formula & symmetry & case & functional & remark & result & experiment \\
\hline
Au3 Ba1 Cu2 & P6/mmm, no. 191 & on the lattice of BaPt3Cu2 & r²SCAN & - & average nearest-neighbour interatomic distance 2.696 angstrom; average distance from the Au site to its 8 nearest neighbors 2.678 angstrom & - \\
β-magnesium molybdate & - & -0.75% biaxial strain in the (001) plane & HSE06 & - & calculated minimum vertical band gap 5.379 eV; strain energy 1.024 meV atom⁻¹; average in-plane stress (σxx + σyy)/2 (tensile > 0) -1.364 GPa & unstrained MgMoO4 (C2/m): band gap = 4.97 eV (single crystal, optical absorption edge) \\
Ba2 S5 Zr2 & P4/mmm, no. 123 & - & GGA-PBEsol & - & c33 71.42 GPa; c44 20.22 GPa; Poisson's ratio (Voigt–Reuss–Hill average) 0.289; longitudinal sound velocity vl (polycrystalline) 4.822 km s⁻¹; aggregate shear-wave velocity VS 2.628 km s⁻¹; elastic-constant Debye temperature TD 299.2 K & - \\
SrMg2Ir4Si4 & I-42m & - & mTASK & - & DOS near EF (about ±0.4 eV) 0.342 states/eV per atom & - \\
SrMnNiSi2 & C2 & - & GGA-PBEsol & - & average distance from the Si site to its 4 nearest neighbors 2.310 angstrom & - \\
Y4Cu2ZnGa & R-3m & - & LDA & doubtful: it includes the strain energy of another functional's geometry & E_f -0.3 eV/atom & - \\
Ca1 O6 Sr5 & C2/m, no. 12 & -3% biaxial strain in the (010) plane, other dimensions held & HSE06 & - & calculated energy gap 4.7 eV & - \\
TiVO4 & Pmc21 & +1.5% biaxial strain in the (001) plane & SevenNet-0 (machine-learned potential) & - & strain energy 2.663 meV atom⁻¹; average in-plane stress (σxx + σyy)/2 (tensile > 0) 1.726 GPa & - \\
ZrGeW2Si2 & Amm2 & - & r²SCAN & - & mean atomic volume 16 Å³ per atom & - \\
Rh8Cu & I4/mmm & - & r²SCAN & - & mean atomic volume 14 Å³ per atom & - \\
Al5 As2 B1 N1 P3 & Pm, no. 6 & -1% biaxial strain in the (100) plane & GGA-PBEsol & - & mean atomic volume 17 Å³ per atom & - \\
Ir2 Ta1 & Fd3̄m, no. 227 & - & HSE06 & - & K0 330 GPa & - \\